C7H5ClN2O2 (P-1): theory against experiment

Volume
- measured: 12.06 Å³/atom (298 K, diffraction)
- calculated, r2SCAN+rVV10: 11.09 Å³/atom